DFT results

Within hybrid DFT (HSE06), In_Tl in TlHCl2 in P2_1/m (1 out of 8) (remark: doubtful: it includes the strain energy of another functional's geometry) is found to have an energy of substitution of 0.53 eV. Within hybrid DFT (HSE06), ilmenite-type TiMgO3 is found to have a calculated largest spacing between adjacent energy levels near the Fermi level of 5.344 eV and a calculated energy of the lowest unoccupied state relative to the highest occupied state of 5.344 eV. Experimentally, it has a band gap of 3.7 eV (298 K). Within optB88-vdW, a neutral H interstitial in Sc4In3N7 in Imm2 (28-atom cell) (remark: doubtful) is found to have a net spin magnetisation per cell of 0.032 μB and a highest spin moment of any atom of 0.006 μB. Within DFT (LDA), the (001) surface of wolframite-type GaTaO4 in P2/c (12.4 Å film) is found to have an E_vac − E_CBM of 4.19 eV. Within GW (G₀W₀@r2SCAN), GaAl2As3 in P63mc is found to have a calculated bandgap energy of 1.84 eV. Within hybrid DFT (HSE06), Zr3Pd4SbPAs2 in Fmm2 is found to have a volume of 20.4 Å^3/atom. Ga6Pd3NiCa in P-6m2 was studied in hybrid DFT (HSE06), where its electronic density of states near the Fermi level (within about 0.4 eV) equals 0.289 states/eV per atom and its formation energy referenced to the P-6m2 phases of CaPd4Ga6 and CaNi4Ga6 equals -16.05 meV per atom. Ba_K (site 1 of 2) in TlScK2Cl6 in R3 (1 out of 8) was studied in AM05, where its calculated largest spacing between adjacent energy levels near the Fermi level equals 3.606 eV and its calculated energy of the lowest unoccupied state relative to the highest occupied state equals 0.000 eV. Mn4Cr3Ru in Pmmm was studied in AM05 (remark: doubtful), where its calculated bandgap energy equals 0.00 eV. A neutral Hg vacancy (site 4 of 4) in Hg7ZnTe8 in Amm2 (32-atom cell, from the pure elements) was studied in MACE-MPA-0 (machine-learned potential), where its defect formation enthalpy ΔH_f equals 0.53 eV. NiPt6Co5 in Immm was studied in DFT (PBEsol) (remark: without LO-TO splitting), where its highest-frequency Γ mode without LO–TO splitting equals 253 cm^-1. Ge2SbPTe6 in Pm was studied in DFT (LDA), where its electronic density of states near the Fermi level (within about 0.4 eV) equals 0.489 states/eV per atom. Within mTASK, Cd_B in MgBa2B2O6 in R-3m (1 out of 8) is found to have a net spin magnetisation per cell of 0.999 μB and a highest spin moment of any atom of 0.216 μB. Ag4Te11SI4 in P1 (middle pair) was studied in PET-OMat-S (machine-learned potential), where its binding energy E_b of the defect pair (negative for attraction) equals -0.029 eV. Ti4Rh3 in R-3 was studied in r2SCAN+D3(BJ)-ATM, where its electronic density of states near the Fermi level (within about 0.4 eV) equals 1.005 states/eV per atom. Within BLYP, the (100) surface plane of RhIrW2 in I4/mmm (slab thickness = 3.9 Å) is found to have a vacuum work function of 3.84 eV. Neutral Va_Pt (6-fold site) in Pt8LaBaB2 in P6/mmm (relative to the pure elements, supercell of 36 atoms) was studied in BEEF-vdW (remark: doubtful: it includes the strain energy of another functional's geometry), where its defect formation enthalpy ΔH_f equals 0.44 eV. The (010) surface plane of InAg3Mg2 in Cmmm (slab thickness = 13.9 Å) was studied in DFT (r2SCAN), where its vacuum work function equals 4.22 eV. Ga_Cd (site 2 of 2) in ZnCd2Se3 in P3m1 (1 out of 8) was studied in hybrid DFT (HSE06), where its calculated largest spacing between adjacent energy levels near the Fermi level equals 1.345 eV and its calculated energy of the lowest unoccupied state relative to the highest occupied state equals 0.000 eV. In the lab, undoped ZnCd2Se3 (alloy, P63mc) shows a band gap of 1.99 eV (295 K, photoluminescence). The (10-10) surface plane of ZrTaCSn in P-3m1 (slab thickness = 11.4 Å) was studied in DFT (PBEsol), where its vacuum work function equals 3.70 eV. Within BLYP, the (010) surface plane of VZrS4 in Pc (slab thickness = 18.1 Å) is found to have an electronic density of states near the Fermi level (within about 0.2 eV) of 0.234 states/eV per atom, a degree of spin polarisation around E_F of 98.83 % and a highest spin moment of any atom of 1.570 μB. The (001) surface plane of PdRu5Zr6 in Immm (slab thickness = 6.9 Å) was studied in r2SCAN+rVV10, where its vacuum work function equals 4.33 eV. Within DFT (r2SCAN), La3PtCu in C2/m is found to have an a of 20.44 Å, a lattice parameter b of 4.076 Å, a c-axis lattice parameter of 6.885 Å, a mass per unit volume of 7.932 g/cm3, an avg. NN distance r_NN of 2.873 Å and a β angle of the conventional unit cell of 99.65 deg. Y substituting for Sc in ScCu2O4 in C2/c (1 in 4) was studied in GAM (remark: doubtful: the cells may differ in a second way, such as a distortion that only some of them made, so their differences needn't come from the stated change), where its electronic density of states near the Fermi level (within about 0.4 eV) equals 0.361 states/eV per atom.